Calculated properties

| Crystal | Symmetry | Case | experimental value | Functional | Remark | Result |
|---|---|---|---|---|---|---|
| AgTlSe2 | I-4m2 | - | - | GGA-PBEsol | - | wavenumber of the lowest-lying optical phonon at the Brillouin zone centre (negative if imaginary) 46.82 cm-1 |
| BeSc₂P₂S | P-6m2, hexagonal | - | - | GGA-PBE | - | ΔHf -0.94 eV atom⁻¹ |
| Pb2SSe | - | sheet | - | LAK | doubtful | orientationally averaged effective hole mass (harmonic average) 0.213 m0 |
| tin hafnium oxide (SnHfO₄) | Cmmm, orthorhombic | - | - | GGA-PBEsol | - | ΔHf -2.70 eV atom⁻¹ |
| B₄N₃P | Imm2, orthorhombic | - | - | rSCAN | - | electron effective mass m* 0.36 m0 |
| vanadium chromium silicide (VCr₃Si₄) | R3, rhombohedral | under biaxial strain of +0.8% in the (0001) plane | - | PET-OMat-S (machine-learned potential) | - | energy relative to the unstrained structure 1.672 meV/atom; ⟨σ∥⟩ (tension positive) 2.658 GPa |
| wolframite-type MgWO₄ | P2/c, monoclinic | under biaxial strain of -1% in the (010) plane | - | GGA-PBEsol | doubtful | orientationally averaged effective hole mass (harmonic average) 3.556 m0 |
| Ti-Ta-Nb-Ru compound TiTaNbRu₃ | Pmm2, orthorhombic | at p = 8 GPa | - | GGA-PBEsol | - | longest center-to-vertex distance in the Nb coordination polyhedron 3.231 angstrom; relative volume change -2.952 % |
| PbCdSeTe | R3m, rhombohedral | - | - | RPBE | - | calculated Eg (direct) 0.866 eV |
| barium manganese antimonide (BaMnSb₂) | I4/mmm, tetragonal | - | - | GGA-PBE | - | net magnetic moment μ 0.00 μ_B/atom |
| Ru-Ni-Ag compound Ru₅Ni₃Ag₂ | Cmmm, orthorhombic | - | - | GGA-PBE | - | ΔHf 0.44 eV atom⁻¹ |
| half-Heusler LiZnP | - | - | highest zone-centre phonon 363 cm⁻¹ (Raman scattering) | PBEsol+D3 | without LO-TO splitting | highest phonon wavenumber at q = 0 (without LO–TO splitting) 392 cm-1 |
| cobalt silicide (Co₂Si) | P6₃/mmc, hexagonal | at p = 3 GPa | Co2Si (Pnma) at ambient pressure: volume 10.89 Å³/atom (diffraction) | PET-OMat-S (machine-learned potential) | - | atomic volume 10.6 Å³/atom |
| NbMo3O8 | C222 | - | - | GGA-PBE | - | DOS near EF (about ±0.4 eV) 0.506 states/eV per atom; spin polarization near EF 48.73 %; maximum site-projected spin moment 1.714 μ_B |
| InAl₂BP₄ | P3m1, trigonal | uniaxially strained by -0.75% along [0001] | - | r2SCAN meta-GGA | - | atomic volume 19.5 Å³/atom |
| zirconium ruthenium nickel silicide (ZrRuNiSi₂) | I-4m2, tetragonal | - | - | GGA-PBE | - | DOS near EF (about ±0.2 eV) 0.495 states/eV per atom; VRH shear modulus G 92.10 GPa; E_VRH 236.5 GPa; stiffness matrix element C11 279.2 GPa; stiffness matrix element C12 133.7 GPa; stiffness matrix element C13 125.9 GPa |